First-principles data

## BaEu3O4 (space group Pm-3m)
HSE06 results
calculated band gap: 0.64 eV

## GeTi2O6 (space group C2, no. 5)
PBEsol results
calculated band gap: 3.81 eV

## Ag2CuSn (space group Pmn21)
WC results
calculated band gap: 0.00 eV

## graphite (carbon) (space group P63/mmc, no. 194), sheet, 5 layers
HSE06 results
calculated band gap: 0.00 eV
experimental value: C (P63/mmc): band gap 0.0 eV (film, 1 layer, electrical transport in field-effect transistors)

## ScVSiGe (space group Pmc21), (010) surface, 15.2 Å film
PBEsol results
calculated band gap: 0.00 eV

## NiAl (nickel monoaluminide) (space group R-3m, no. 166), (11-20) surface, 8.2 Å film
optB88-vdW results
calculated band gap: 0.00 eV
experimental value: bulk NiAl (CsCl structure, Pm-3m): band gap 0 eV (metallic, no gap)

## Zr3WRu2Si3 (space group Amm2, no. 38)
PBEsol results
calculated band gap: 0.00 eV

## In3GaTe4 (space group I422)
r²SCAN results
calculated band gap: 0.44 eV

## (11-20)-oriented AlBN2 surface (space group R3m, no. 160), 5.7 Å film
rev-vdW-DF2 results
calculated band gap: 2.36 eV

## (100)-oriented beta-gallium sesquioxide surface, 5.9 Å film
HSE06@PBE results
calculated band gap: 4.15 eV
experimental value: bulk Ga2O3 (β, C2/m): optical gap 4.7 eV (single crystal, (100) face, UV transmission)

## NiPSe3 (nickel phosphorus triselenide), sheet
PBE results
remark: not the ground state
calculated band gap: 0.00 eV

## RhSi (rhodium monosilicide) (space group P21/c, no. 14), (001) surface, 5.1 Å film
PBEsol results
calculated band gap: 0.00 eV

## NaBa2ReO6 (space group Fm-3m)
HSE06@PBE results
calculated band gap: 3.53 eV

## (11-20)-oriented InGaAs2 surface (space group P3m1, no. 156), 6.2 Å film
PBEsol results
calculated band gap: 0.86 eV
experimental value: bulk Ga0.5In0.5As (alloy, F-43m): band gap 0.81 eV

## GeSiO4 (space group Cc, no. 9)
PBEsol results
calculated band gap: 4.18 eV

## InGaAlP3 (space group Imm2, no. 44)
HSE06@PBE results
calculated band gap: 2.22 eV

## (11-20)-oriented TaSiC2 surface (space group P3m1, no. 156), 4.8 Å film
PBE results
calculated band gap: 0.00 eV

## LaGaAl, (100) film, about 13 Å thick (on the ordered crystal's own axes), with Sn for the outermost Al
vdW-DF-C09 results
calculated band gap: 0.00 eV

## (110)-oriented cubic zinc telluride surface, 6.6 Å film
HSE06 results
calculated band gap: 2.44 eV
experimental value: bulk ZnTe (F-43m): band gap 2.26 eV (bulk)

## TiGeSi (space group C2/c), (110) surface, 7.6 Å film
PBE results
calculated band gap: 0.00 eV

## (10-10)-oriented wurtzite zinc monoxide surface, 11.2 Å film
HSE06@PBE results
calculated band gap: 2.57 eV
experimental value: bulk ZnO (adamantine, P63mc): band gap 3.3 eV (300 K)

## ThGe2 (thorium digermanide), (001) film, about 10 Å thick, with Sc for the outermost Th
PBEsol results
calculated band gap: 0.00 eV

## Na2PdH4 (space group I4/mmm, no. 139)
PBEsol results
calculated band gap: 1.94 eV

## (11-20)-oriented Zn5SeTe4 surface (space group R3m, no. 160), 6.4 Å film
r²SCAN results
calculated band gap: 2.00 eV